Calculated properties

We ran an optimally tuned hybrid (PBE-based) on GaLaTe₂ (P2₁/m, No. 11) and found that its tuned percentage of short-range HF exchange is 23.7 % and its second central moment of the Wannier function used in the tuning procedure is 7.38 Å².
When the (110) face of cubic niobium-three-tin is calculated with r2SCAN (remark: on the first side of (110), next to Nb), the CH₄ dissociation barrier starting from the gas-phase molecule at the r2SCAN level is 0.074 eV, the r2SCAN activation energy for dissociation of adsorbed CH₄ is 0.42 eV, the energy of the CH₄ dissociation transition state with the r2SCAN functional is 0.07 eV and the r2SCAN dissociative adsorption energy of CH₄ (adjacent fragments) is -0.94 eV.
When CrVO4-type indium orthophosphate is calculated with r²SCAN for the defects, against the other code's G0W0 band edges, the p-type pinning level above the G0W0 valence band edge is 1.67 eV and the n-type dopability limit EC − EF (EC from one-shot GW) is -0.30 eV.
We ran RPA on RPBE's orbitals, for r²SCAN+rVV10's lowest face on sodium metagallate (R3̄m, No. 166) and found that its surface energy in the random phase approximation is 0.72 J m-2.
When Re₃Se₆Tl₂ (C2/c, No. 15) is calculated with r²SCAN+rVV10, the E_f is -0.49 eV atom⁻¹.
We ran DD-r²SCANH on C₄F₁₂P₂ (P2₁/c, No. 14) and found that its Eg^dir − Eg (DD-r2SCANH) is 0.00 eV.
When Ba₂Ge₂Se₅ (Pnma, No. 62) is calculated with r2SCAN, the clamped-ion permittivity ε∞ computed with the r2SCAN functional is 6.42.
We ran r²SCAN+rVV10 on the (101̄1) face of As₂SrZn₂ (P3̄m1, No. 164) (against: InP) and found that its semilocal IP is 3.76 eV and its electron affinity Eea calculated with a semilocal XC functional is 3.02 eV.
We ran r2SCAN on the (110) face of fluorite-type AuGa₂ and found that its γ_surf is 0.82 J m-2.
When Ba3As2O6 (R-3m) (no spin) is calculated with r2SCAN, the volume per atom is 18.2 Å^3/atom.
We ran r²SCAN+rVV10 on Bi2Ga4O9 (Pbam) and found that its bulk modulus B0 is 108 GPa. Experiment gives it a bulk modulus of 102 GPa (synchrotron powder XRD in diamond anvil cell).
We ran r2SCAN on the (011̄3) face of NTaZr (P3m1, No. 156) and found that its γ_surf is 2.68 J m-2.
We ran r²SCAN+U on V(SO4)2 (P1) and found that its volume per atom is 13.0 Å^3/atom.
When the (001) face of N₅Sc₄Ti (I4/mmm, No. 139) is calculated with r2SCAN, the H₂ adsorption energy ΔE_ads in the molecular state from r2SCAN is -0.08 eV.
We ran r²SCAN's bands and phonons, by Fröhlich's formula on sapphire (aluminum(III) oxide) and found that its larger of the electron and hole Fröhlich coupling constants, using r2SCAN phonons is 5.8.
When Al₆MoTi (P4/mmm, No. 123) is calculated with PBEsol, the calculated band gap is 0.00 eV.